When thortveitite (Sc2Si2O7) [C2/m] is calculated with rigid-ion Morse (force field), the volume is 11.7 Å3/atom. In experiments on Sc2Si2O7 (C2/m), the volume is 11.47 Å³/atom (diffraction).
We ran PBEsol on Pd<sub>4</sub>GeSi<sub>3</sub> [#146] and found that its volume is 14.4 Å3/atom.